{"compound": "cubic boron nitride", "expt.": "BN (hexagonal (h-BN), P63/mmc): smallest direct gap = 6.45 eV (film, doped, 300 K, photocurrent excitation spectroscopy)", "method": "HSE06", "calculated direct band gap [eV]": 10.63}
{"compound": "Ag₂CaTe₂", "space_group": "P3̄m1, No. 164", "system": "cell parameters taken from SrAg₂Te₂", "method": "WC", "calculated direct band gap [eV]": 0.896}
{"compound": "Na₂SiSeO₆", "space_group": "R3, No. 146", "system": "(112̄0)-plane biaxial strain: +0.75%", "method": "r²SCAN0", "calculated direct band gap [eV]": 6.710, "energy difference ΔE with respect to the unstrained lattice [meV per atom]": 0.863, "average in-plane stress (tensile positive) [GPa]": 1.771}
{"compound": "BeSrSbH", "space_group": "P3m1, No. 156", "system": "cell parameters taken from CaBeSbH", "method": "r2SCAN", "calculated direct band gap [eV]": 2.345}
{"compound": "Al₃Ga₂InN₆", "space_group": "P3m1, No. 156", "method": "DD-RSH-CAM", "calculated direct band gap [eV]": 3.060}
{"compound": "scheelite zirconium orthogermanate", "method": "HLE17", "calculated direct band gap [eV]": 4.493}
{"compound": "K3VO4", "space_group": "I-42m", "system": "+2% biaxial strain in the (001) plane", "method": "PBEsol", "calculated direct band gap [eV]": 3.740}
{"compound": "HfSnS2Se2", "space_group": "Imm2", "method": "PBE0", "calculated direct band gap [eV]": 1.311}
{"compound": "ordered Cd₀.₅Zn₀.₅S₀.₇₅Te₀.₂₅", "space_group": "Amm2, No. 38", "system": "pressurized to 4 GPa", "method": "HISS", "calculated direct band gap [eV]": 1.536}
{"compound": "Mo₂YLaN₆", "space_group": "Pm, No. 6", "system": "under uniaxial strain of +1.2% in the [001] direction", "method": "r2SCAN", "calculated direct band gap [eV]": 1.509}
{"compound": "ordered In₀.₂Al₀.₈Sb₀.₂As₀.₈", "space_group": "R3m, No. 160", "method": "HSE06", "calculated direct band gap [eV]": 1.352}
{"compound": "Al₂MgTe₄", "space_group": "R3̄m, No. 166", "method": "HSE06+D3(BJ)", "calculated direct band gap [eV]": 1.387}
{"compound": "RhNaCs₂I₄Br₂", "space_group": "C2/m, No. 12", "method": "LDA", "calculated direct band gap [eV]": 1.238}
{"compound": "La₄Ba₂SO₇", "space_group": "R3m, No. 160", "method": "PBEsol+D3(BJ)", "calculated direct band gap [eV]": 3.364}
{"compound": "HfK₂Cl₂I₄", "space_group": "C2/m, No. 12", "method": "RS-DDH", "calculated direct band gap [eV]": 4.042}
{"compound": "SrC₂ (strontium acetylide)", "space_group": "C2/m, No. 12", "system": "cell parameters taken from CaC₂", "method": "PBEsol", "calculated direct band gap [eV]": 1.949}
{"compound": "alpha-stannous sulfide", "system": "(010)-plane biaxial strain: +2.4%", "expt.": "unstrained SnS (orthorhombic, Pnma): smallest direct gap = 1.3 eV (approximate)", "method": "mBJ", "calculated direct band gap [eV]": 1.792}
{"compound": "ordered Ba₀.₅Sr₀.₅PbO₃", "space_group": "Imm2, No. 44", "method": "HISS", "calculated direct band gap [eV]": 1.333}
{"compound": "ZnMg₂BN₃", "space_group": "P6₃/mmc, No. 194", "method": "mTASK", "calculated direct band gap [eV]": 2.071}
{"compound": "NaGeCl3", "space_group": "R3c", "system": "+0.75% biaxial strain in the (0001) plane", "method": "vdW-DF2", "calculated direct band gap [eV]": 2.903}
{"compound": "ordered AlP₀.₂Sb₀.₈", "space_group": "R3m, No. 160", "system": "pressurized to 3 GPa", "method": "HSE03", "calculated direct band gap [eV]": 0.849}
{"compound": "NbRb₂O₃F", "space_group": "I4mm, No. 107", "method": "HSEsol", "calculated direct band gap [eV]": 3.835}
{"compound": "InLaF₆", "space_group": "R3̄, No. 148", "method": "r2SCAN", "calculated direct band gap [eV]": 7.015}
{"compound": "ordered Sn₀.₂₅Si₀.₇₅", "space_group": "P4̄m2, No. 115", "system": "pressurized to 0.5 GPa", "method": "PBE0", "calculated direct band gap [eV]": 1.730}